Computed values

Pb2SeTe [R-3m], neutral O interstitial, 28-atom cell, from the pure elements by DFT-PBEsol (remark: doubtful) -> formation energy E_f -0.59 eV
α-quartz GeO2 [P3121], (0001) slab, 5.7 Å slab by MACE-MPA-0 (machine-learned potential) -> surface energy 1.52 J/m^2
CoFe, slab model of the (110) surface, approximately 10 Å thick, with Ti on the outermost Co sites by DFT-r2SCAN (remark: doubtful) -> magnetic moment per atom 1.58 μB/atom
Pt [Fm-3m] by PW91 -> B0 249 GPa; vs experiment: bulk modulus = 278.3 GPa (fcc)
WMo3N4 [P-3m1], O substituting for N (next to 6 Mo), 6.25% O by DFT-PBE -> electronic density of states near the Fermi level (within about 0.4 eV) 0.425 states/eV per atom
SnGeS2 [P21/m] by rev-vdW-DF2 -> cell volume per atom 22.9 Å^3/atom
Si8CGe7 [Amm2], As substituting for Ge (site 2 of 4), 14.3% As by DFT-PBEsol -> electronic density of states near the Fermi level (within about 0.4 eV) 0.142 states/eV per atom
BaFe2P2 [I4/mmm] by DFT-PBEsol -> unit-cell parameter a 3.788 Å, cell length c 12.13 Å, calculated density 5.931 g/cm³, nearest-neighbor distance averaged over all atoms 2.412 Å, shortest nearest-neighbor distance 2.189 Å; vs experiment: a = 3.844 Å (single crystal, single-crystal X-ray diffraction)
VTiGe4 [F222], (110) slab, 8.6 Å slab by DFT-PBE -> surface energy 1.48 J/m^2
WMo3 [R-3m] by PET-OMat-S (machine-learned potential) -> cell volume per atom 15.9 Å^3/atom
Al3In2As4Sb [Cm], neutral Al on the As site (site 3 of 4), 30-atom supercell, referenced to the pure elements by DFT-PBE -> formation energy E_f 2.41 eV
Sr2ZrTiO6 [P4/mmm] by DFT-PBEsol -> formation energy from the elements -3.31 eV atom⁻¹
HgAg2Sr [Cmcm] by DFT-PBE -> formation energy from the elements -0.30 eV atom⁻¹
NiP2O6 [C2/c] by DFT-PBEsol -> largest local magnetic moment (spin contribution) 1.652 μ_B
Tl9Sb2AsS9 [P3m1] by DFT-PBE -> cell volume per atom 30.1 Å^3/atom
Mg2Zn2S3Se [P3m1], (11-20) surface, 3.9 Å film by r²SCANh -> ionization potential 6.88 eV
LiCsS [P63/mmc], (11-20) slab, 8.5 Å slab by HSE06@PBE -> computed lowest direct band-gap energy E_dir 3.000 eV
TiMoN [I41md], (110) surface, 5.9 Å film by DFT-PBEsol -> electronic density of states near the Fermi level (within about 0.2 eV) 0.949 states/eV per atom
Al2Zn3S6 [R3], substitutional As impurity at the S site (site 3 of 4), 1 in every 18 substituted by PBE0@PBE -> computed gap between the highest occupied and lowest unoccupied levels 2.361 eV, total magnetic moment per cell 1 μ_B, largest local magnetic moment (spin contribution) 0.281 μ_B
Ag2ClBr [Imma], Pb substituting for Ag (next to 2 Br and 4 Cl), 1 in 16 by DFT-PBE -> energy of substitution -0.07 eV
TaGaSr2O6 [I4/m], (100) slab, 11.1 Å slab by SCAN -> computed band gap 3.69 eV
zinc blende AlP [F-43m], (110) slab, 17.4 Å slab by MACE-MPA-0+D3(BJ) (machine-learned potential) -> surface energy 1.12 J/m^2
PbBr2 [P63mc], freestanding sheet, 3 monolayers by DFT (LDA) -> cleavage energy 0.13 J/m^2
Bi2AgLiO6 [R3] by DFT-r2SCAN -> electronic density of states near the Fermi level (within about 0.4 eV) 0.407 states/eV per atom
MoGe2 [Pnma], (001) slab, 4.3 Å slab by DFT-PBEsol -> surface energy 2.37 J/m^2
NbScNa4N4 [P2/m] by DFT-PBEsol -> average distance from Na to its 7 nearest neighbors 2.832 Å
ZnAl2Se4 [I-4] by DFT-r2SCAN -> B0 45 GPa; vs experiment: bulk modulus = 43.7 GPa (defect chalcopyrite, second-order Birch-Murnaghan fit, high-pressure X-ray diffraction)
ZnMgGe2O4 [Pm] by DFT-PBEsol (remark: doubtful) -> cell length c 6.742 Å
In4PNAs2 [Pm] by DFT-PBEsol -> calculated density 5.682 g/cm³, nearest-neighbor distance averaged over all atoms 2.381 Å, average distance from P to its 4 nearest neighbors 2.550 Å, average distance from N to its 4 nearest neighbors 2.278 Å
Al4SiO8 [C2/m], (001) surface, 22.1 Å film by RPBE -> computed band gap 2.73 eV; vs experiment: bulk Al4SiO8 (mullite, Pbam): band gap = 7.7 eV (single crystal, electron energy loss)
BiSbSeTe2 [R3m], sheet, 3 layers by PBE+D3(BJ) (remark: doubtful) -> ionization potential 4.73 eV
Ga3AsN2 [Cmc21] by WC (remark: doubtful: it includes the strain energy of another functional's geometry) -> formation energy from the elements -0.29 eV atom⁻¹